Within PBEsol, rhombohedral TaSTe in R3m, no. 160 (fixed MoSTe cell) is found to have a DOS near EF (about ±0.2 eV) of 1.272 states/eV per atom and an avg. Fermi velocity vF of 1.958 10⁵ m/s.
Within revTPSS, tetragonal Al2Ru4NbTi in P4/mmm, no. 123 is found to have a DOS near EF (about ±0.2 eV) of 0.565 states/eV per atom.
CdGeN2 in P3m1 (+1% biaxial strain in the (0001) plane) was studied in LDA, where its DOS near EF (about ±0.2 eV) equals 0.125 states/eV per atom, its E(ε) − E(0) equals 1.798 meV per atom and its avg. in-plane stress (+ = tension) equals 2.247 GPa.
Within LDA, monoclinic CoIr2Ru3 in C2/m, no. 12 (biaxial ε∥ = +1%, (100) plane) is found to have a DOS near EF (about ±0.2 eV) of 1.083 states/eV per atom and a maximum site-projected spin moment of 0.008 μ_B.
trigonal PbGeCSe in P3m1, no. 156 (fixed PbSnCSe cell) was studied in LDA (remark: doubtful), where its DOS near EF (about ±0.2 eV) equals 0.198 states/eV per atom.
Within PBE, orthorhombic Ta2SiGe in Pmmm, no. 47 is found to have a DOS near EF (about ±0.2 eV) of 0.433 states/eV per atom.
monoclinic V2NPO in P2/m, no. 10 was studied in r²SCAN, where its DOS near EF (about ±0.2 eV) equals 0.754 states/eV per atom.
tetragonal CrBaSb2 in I4/mmm, no. 139 was studied in PBE, where its DOS near EF (about ±0.2 eV) equals 0.764 states/eV per atom and its maximum site-projected spin moment equals 3.280 μ_B.
monoclinic PbTe3S in Cm, no. 8 was studied in LDA (remark: doubtful), where its DOS near EF (about ±0.2 eV) equals 0.272 states/eV per atom.
V2O5 in Cmmm was studied in PBE, where its DOS near EF (about ±0.2 eV) equals 0.184 states/eV per atom.
AuHgPbP2 in Cm (-3.6% uniaxial strain along [001]) was studied in PBE, where its DOS near EF (about ±0.2 eV) equals 0.382 states/eV per atom.
cubic Ag3Ta in Pm-3m, no. 221 (fixed TaIr3 cell) was studied in LDA, where its DOS near EF (about ±0.2 eV) equals 1.574 states/eV per atom and its avg. Fermi velocity vF equals 2.199 10⁵ m/s.
Within GFN1-xTB (tight binding), NbSSe in P-3m1 is found to have a DOS near EF (about ±0.2 eV) of 1.522 states/eV per atom.
tetragonal TaGeSi in I4mm, no. 107 ((001) biaxial strain, ε∥ = +1.5%, ε⊥ = 0) was studied in PBEsol, where its DOS near EF (about ±0.2 eV) equals 0.299 states/eV per atom and its avg. Fermi velocity vF equals 7.471 10⁵ m/s.
Within r²SCAN, hexagonal Cd2AsI in P-6m2, no. 187 (under 0.5 GPa) is found to have a DOS near EF (about ±0.2 eV) of 0.183 states/eV per atom and an avg. Fermi velocity vF of 4.730 10⁵ m/s.
Within LDA, trigonal ZnSiSb2 in P3m1, no. 156 (+1.2% uniaxial deformation along [0001]) is found to have a DOS near EF (about ±0.2 eV) of 0.283 states/eV per atom, an E(ε) − E(0) of 1.218 meV per atom and a σ_uniaxial (tensile > 0) of 1.142 GPa.
orthorhombic NiPtIr2Si4 in Amm2, no. 38 (biaxial ε∥ = -3.6%, (010) plane) was studied in PBE, where its DOS near EF (about ±0.2 eV) equals 0.394 states/eV per atom.
orthorhombic Cu3Ir in Cmmm, no. 65 (fixed NiCu3 cell) was studied in PBEsol, where its DOS near EF (about ±0.2 eV) equals 0.511 states/eV per atom and its avg. Fermi velocity vF equals 5.334 10⁵ m/s.
orthorhombic InAuPdPt in Pmm2, no. 25 was studied in SCAN, where its DOS near EF (about ±0.2 eV) equals 0.266 states/eV per atom and its avg. Fermi velocity vF equals 8.720 10⁵ m/s.
tetragonal PtRhW6 in P4/mmm, no. 123 (biaxial ε∥ = -1%, (001) plane) was studied in r²SCAN, where its DOS near EF (about ±0.2 eV) equals 0.818 states/eV per atom, its E(ε) − E(0) equals 2.479 meV per atom and its avg. in-plane stress (+ = tension) equals -2.856 GPa.
tetragonal HgNaAs in P4/nmm, no. 129 was studied in PBE+D3(BJ), where its DOS near EF (about ±0.2 eV) equals 0.137 states/eV per atom.
orthorhombic CuZn4Ca in Cmmm, no. 65 was studied in PBEsol, where its DOS near EF (about ±0.2 eV) equals 0.421 states/eV per atom.
γ-Ni was studied in PBE, where its DOS near EF (about ±0.2 eV) equals 1.612 states/eV per atom, its avg. Fermi velocity vF equals 2.930 10⁵ m/s, its spin polarization around the Fermi energy equals -79.36 % and its maximum site-projected spin moment equals 0.676 μ_B. When it is measured, the ordered moment is 0.6 μB (for Ni, reduced to saturation at 0 K).
Heusler ZnNi2Ge (under 3 GPa) was studied in PBE, where its DOS near EF (about ±0.2 eV) equals 0.502 states/eV per atom and its avg. Fermi velocity vF equals 6.092 10⁵ m/s.